DFT results

| crystal | symmetry | system | experiment | theory | remark | result |
|---|---|---|---|---|---|---|
| PdCuZn2 | P4/mmm | Ag-on-Pd substitution, 1 in 8 | - | BEEF-vdW | - | DOS near EF (about ±0.4 eV) 0.323 states/eV per atom |
| Y3Cu3Sb4 | I-43d | Bi substituting for Sb, 1 in 16 | - | HSE06 | - | substitution energy E_sub 0.55 eV |
| Pd3AuIn | Cmcm | (100)-oriented surface, 9.2 Å film | - | PBEsol | - | γ_surf 1.35 J/m2 |
| Ag2AlF5 | - | thin film exposing the (010) face, about 14 Å thick (on the ordered crystal's own axes) | - | HSE06 | - | computed lowest direct bandgap 2.797 eV |
| BaClBr | Pnma | neutral Cl-on-Br antisite, 24-atom cell, from the pure elements | - | r2SCAN | - | ΔEf -0.44 eV |
| TiPd2 | I4/mmm | In-on-Ti substitution, 1 in 9 | - | r2SCAN+D3(BJ)-ATM | - | DOS near EF (about ±0.4 eV) 0.584 states/eV per atom |
| Co3Al2Si | P4/mmm | (110)-oriented surface, 7.9 Å film | - | LDA | - | magnetic moment 0.01 Bohr magnetons per atom |
| MnCo3Ga4 | P4/mmm | (110) surface, 3.9 Å film | - | PBEsol | - | DOS near EF (about ±0.2 eV) 1.381 states/eV per atom; DOS spin polarization near EF -63.24 %; highest spin magnetic moment among all atomic sites 3.504 μ_B |
| Y2Pd6Sb3 | P-62m | - | - | r2SCAN+SOC | - | E_f -0.72 eV/atom |
| Mn3B2 | P4/mbm | (101)-oriented surface, 3.8 Å film | - | PBEsol+DMFT | - | maximum PM-phase persistent d-shell moment 3.296 μ_B; largest instantaneous d-shell moment m_inst 3.516 μ_B |
| Rh2CoSb | I4/mmm | - | - | PET-OMat-S (machine-learned potential) | - | volume 14.7 Å³/atom |
| K2GeF6 | Fm-3m | - | K2GeF6 (P-3m1): volume = 14.13 Å³/atom (diffraction) | SevenNet-l3i5 (machine-learned potential) | - | volume 16.3 Å³/atom |
| Nb6WC2N5 | P1 | neutral vacancy on the Nb sublattice (site 1 of 6), 28-atom cell | - | HSE06 | - | DOS near EF (about ±0.4 eV) 0.216 states/eV per atom |
| Pb3Sn2HgSe6 | P-1 | Au-on-Pb substitution (site 2 of 2), 1 in 9 | - | rev-vdW-DF2 | doubtful: it includes the strain energy of another functional's geometry | substitution energy E_sub 1.73 eV |
| NiYb | Pnma | (010)-oriented surface, 5.8 Å film | - | LDA | doubtful: it includes the strain energy of another functional's geometry | γ_surf 1.35 J/m2 |
| La3IrPt2 | C2/m | (100)-oriented surface, 13.7 Å film | - | r2SCAN | - | DOS near EF (about ±0.2 eV) 0.644 states/eV per atom |
| ordered Hg0.6Zn0.4Se | Cm | Cd-on-Hg substitution (site 2 of 3), 1 in 9 | - | optB86b-vdW | doubtful: it includes the strain energy of another functional's geometry | substitution energy E_sub -0.83 eV |
| MnFe5CoGe | Pm | - | - | PBEsol | - | magnetic moment 1.76 Bohr magnetons per atom |
| SrBe2N2 | I4/mcm | (101)-oriented surface, 8.9 Å film | - | LDA | - | valence band maximum below the vacuum level 4.00 eV |
| Au2Al | I4_1/amd | (001)-oriented surface, 22.8 Å film | - | LDA | doubtful: it includes the strain energy of another functional's geometry | γ_surf 0.78 J/m2 |
| pyrite-type palladium pernitride | Pa-3 | F-on-N substitution, 1 in 32 | - | r2SCAN | doubtful | substitution energy E_sub -0.32 eV |
| Cr23C6 | Fm-3m | Mg-on-Cr substitution (4-fold site), 1 in 23 | - | SCAN | - | DOS near EF (about ±0.4 eV) 0.831 states/eV per atom |
| SrY3In4 | P4/mmm | neutral Y antisite on the In site, 32-atom cell | - | HISS | - | DOS near EF (about ±0.4 eV) 0.554 states/eV per atom |
| TiPt8 | I4/mmm | - | - | HISS | - | DOS near EF (about ±0.4 eV) 0.636 states/eV per atom |
| MoTlOI4 | C2 | ultrathin sheet, 1 layer | - | rVV10 | not the ground state | directional harmonic mean hole mass ⟨1/mh*⟩⁻¹ 1.326 mₑ; highest spin magnetic moment among all atomic sites 0.492 μ_B |
| Sc2PdAg | Fm-3m | neutral vacancy on the Ag sublattice, 32-atom cell, from the pure elements | - | PET-MAD-S 1.6 (machine-learned potential) | - | ΔEf 1.03 eV |
| Pd2Ni3 | R-3m | - | - | r2SCAN | - | magnetic moment 0.57 Bohr magnetons per atom |
| CoNi3 | P-6m2 | neutral Ni-on-Co antisite, 36-atom cell | - | r2SCAN+rVV10 | - | DOS near EF (about ±0.4 eV) 1.192 states/eV per atom; DOS spin polarization near EF -74.00 %; total magnetic moment per cell 34.05 μ_B; highest spin magnetic moment among all atomic sites 1.975 μ_B |
| Pb5S2I6 | C2/m | ultrathin sheet, 1 layer | - | r2SCAN+rVV10 | - | valence band maximum below the vacuum level 6.15 eV |
| In3Ga2Al2Sb7 | Cm | neutral Ga antisite on the Sb site (site 4 of 7), 42-atom cell, from the pure elements | - | PET-OMat-S (machine-learned potential) | - | ΔEf 1.51 eV |
| MgAu6 | P4/mmm | In-on-Au substitution (8-fold site), 1 in 24 | - | SCAN+rVV10 | doubtful: it includes the strain energy of another functional's geometry | substitution energy E_sub -0.86 eV |
| La6SnBi | P4/mmm | neutral Sn antisite on the Bi site, 32-atom cell | - | r2SCAN | - | average outward breathing displacement of the defect's nearest neighbours -0.036 angstrom; maximum host-atom displacement 0.055 angstrom |